First-principles data

We ran HSE06+D3 on CdI2-type MgI2 and found that its formation energy from the elements is -1.2 eV atom⁻¹. In experiments on it, the formation enthalpy is -364 kJ/mol (298 K).

When CsTi2Cl7 (space group P21/m) is calculated with DFT (r2SCAN), the magnetic moment is 0.0 μB per atom.

When Ag2ZrF8 (space group I422) is calculated with DFT (r2SCAN), the magnetic moment is 0.0 μB per atom.

We ran r2SCAN+rVV10 on Mn2Ga2S5 (space group P-3m1) and found that its magnetic moment is 0.0 μB per atom.

We ran hybrid DFT (HSE06) on LiBe(SO4)F (space group C2221) and found that its calculated min. direct gap is 8.66 eV, its mass per unit volume is 2.30 g/cm3 and its signed distance to the hull of all other phases (positive above) is 24 meV/atom.

When CuCo(TeO3)2 (space group P21/c) is calculated with hybrid DFT (HSE06), the calculated E_g is 2.9 eV.

When LaRuP (space group P4/nmm) is calculated with DFT (PBE), the magnetic moment is 0.0 μB per atom.

We ran DFT (r2SCAN) on CsBi2F7 (space group Cmmm) and found that its magnetic moment is 0.0 μB per atom.

When CsAsTeO6 (space group P4122) is calculated with DFT (r2SCAN), the atomic volume is 13 Å^3/atom.

We ran PBEsol+DMFT at 600 K on Ca2CrO4Cl (space group Pbcm) (double counting: following, kelvin: 600) and found that its relative spectral weight of the magnetic ions at the poorer edge of that gap is 0.0 %.

When KTl5S3 (space group C2/m) is calculated with r2SCAN+rVV10, the atomic volume is 31 Å^3/atom.

We ran r2SCAN+rVV10 on PtAuSe3 (space group C2/m) and found that its magnetic moment is 0.0 μB per atom.

When TlVMoCl6 (space group P3m1) is calculated with r2SCAN+U, the atomic volume is 30 Å^3/atom.

We ran GW (G₀W₀@r2SCAN) on ZnSc2Se4 (space group Fd-3m) and found that its calculated E_g is 1.5 eV. In experiments on ZnSc2Se4 (Fd-3m), the band gap is 1.33 eV (powder, band-to-band photoluminescence peak).

When LaFe2Co3 (space group P6/mmm) is calculated with DFT (PBE), the formation energy from the elements is 0.0 eV atom⁻¹.

We ran r2SCAN+U on K2NiFeO4 (space group I-4) and found that its mass per unit volume is 3.48 g/cm3.